Computed values

alpha-IrSn4 by r²SCAN -> atomic volume 23.3 Å³/atom [measured: IrSn4 (I41/acd): volume = 22.66 Å³/atom (diffraction)]
AsClEu in Pnma, no. 62 by GGA-PBE -> atomic volume 25.9 Å³/atom
NiAs-type IrSn in P63/mmc by r²SCAN -> atomic volume 19.4 Å³/atom [measured: volume = 19.05 Å³/atom (diffraction)]
NaFeO2 (sodium iron oxide) in I-4, no. 82 by r2SCAN+U -> atomic volume 13.6 Å³/atom [measured: NaFeO2 (Pna21): volume = 13.60 Å³/atom (diffraction)]